First-principles data

- lautite (CuAsS) (space group Pnma): PBE formation energy from the elements -0.18 eV per atom [lab value: formation enthalpy = -64.3 kJ/mol (at 298 K, by electromotive force measurements)]
- WHf2MoSe8 (space group #25): SCAN (remark: doubtful: it includes the strain energy of another functional's geometry) formation energy from the elements -0.82 eV per atom